We ran r2SCAN on K3Cu3As2 (R-3m) (+3% biaxial strain in the (0001) plane) and found that its atomic volume is 25.4 Å3/atom.
We ran PBEsol on SnGe3SSe3 (Pmm2) (+1.5% uniaxial strain along [001]) and found that its atomic volume is 22.5 Å3/atom.
We ran r2SCAN on GeSc2Se2Te2 (No. 119) and found that its atomic volume is 26.6 Å3/atom.
We ran PET-MAD-S 1.6+D3(BJ) (machine-learned potential) on AlB3N4 (Imm2) and found that its atomic volume is 9.8 Å3/atom.
When MnFe2 (No. 164) ((0001)-plane biaxial strain: +1.5%) is calculated with MEAM (force field), the atomic volume is 12.2 Å3/atom.
When Ba2HfTiO6 (Pmm2) is calculated with PET-MAD-S 1.6 (machine-learned potential), the atomic volume is 13.8 Å3/atom.
We ran PBEsol on PbAl2ZrO6 (Imm2) (-4.5% biaxial strain in the (010) plane) and found that its atomic volume is 10.1 Å3/atom.
When Si2CGe (No. 6) is calculated with GFN1-xTB (tight binding), the atomic volume is 16.7 Å3/atom.
When FeCoPt2 (No. 47) is calculated with PBEsol, the atomic volume is 13.2 Å3/atom.
We ran PET-OMAD-S (machine-learned potential) on Ge3Si (No. 164) ((11-20)-plane biaxial strain: -1%) and found that its atomic volume is 21.7 Å3/atom.
When PtCoO2 (No. 166) is calculated with PBEsol, the atomic volume is 10.1 Å3/atom.
We ran PBE+U on MnI3O9 (No. 4) and found that its atomic volume is 15.8 Å3/atom.
When Li2AuGe (No. 216) is calculated with PBEsol, the atomic volume is 14.5 Å3/atom. In the lab, Li2AuGe (F-43m) shows a volume of 14.68 Å³/atom (diffraction).
We ran optB86b-vdW on Ca2ZnO3 (No. 187) and found that its atomic volume is 14.9 Å3/atom.
We ran MACE-MPA-0 (machine-learned potential) on Ni5Ge3 (No. 65) and found that its atomic volume is 12.2 Å3/atom.
When ScPb2BiO6 (Amm2) is calculated with LAK, the atomic volume is 15.1 Å3/atom.
When CuAu-ordered Ga2AsSb (No. 115) is calculated with PBE+D3, the atomic volume is 26.5 Å3/atom.
We ran PBEsol on TaVS5 (No. 107) (under 0.5 GPa) and found that its atomic volume is 30.7 Å3/atom.
We ran r2SCAN on AuSn2In2 (C222) and found that its atomic volume is 25.1 Å3/atom.
When In5AlP4As2 (No. 8) ((001)-plane biaxial strain: +1%) is calculated with PBEsol, the atomic volume is 25.7 Å3/atom.
When Pb2ZrNbO6 (No. 123) is calculated with PET-OMat-S (machine-learned potential), the atomic volume is 14.3 Å3/atom.
We ran r2SCAN on chalcopyrite ZnGeAs2 (I-42d) and found that its atomic volume is 22.5 Å3/atom. Experimentally, it has a volume of 22.40 Å³/atom (diffraction).
We ran MACE-MPA-0 (machine-learned potential) on Sn5Ge3 (No. 8) (38% unlike-species pairs, Cm ordering) and found that its atomic volume is 31.0 Å3/atom.
We ran MEAM (force field) on Co2Al5 (No. 194) and found that its atomic volume is 14.2 Å3/atom. In the lab, it shows a volume of 13.67 Å³/atom (diffraction).
We ran PBE on Ga3Al3AsP5 (P1) (at 0.5 GPa) and found that its atomic volume is 21.2 Å3/atom.
We ran PBE on cubic KBH4 (F-43m) (-1% uniaxial strain along [110]) and found that its atomic volume is 12.5 Å3/atom. In the lab, unstrained KBH4 (P42/nmc) shows a volume of 12.01 Å³/atom (diffraction).
When PtCoNiSi6 (No. 107) is calculated with BLYP, the atomic volume is 15.1 Å3/atom.
We ran MACE-MPA-0 (machine-learned potential) on TiMo (R-3m) and found that its atomic volume is 16.1 Å3/atom.
We ran r2SCAN on Nb4TiN5 (No. 139) ((100)-plane biaxial strain: +0.5%) and found that its atomic volume is 10.6 Å3/atom.
We ran SCAN on Co6HfSiGe5 (No. 183) and found that its atomic volume is 12.5 Å3/atom.
When CuAu-I ordered InGaAs2 is calculated with PBEsol, the atomic volume is 25.4 Å3/atom.
When PtCo3Ge2Si2 (No. 6) (under 6 GPa) is calculated with PBEsol, the atomic volume is 12.5 Å3/atom.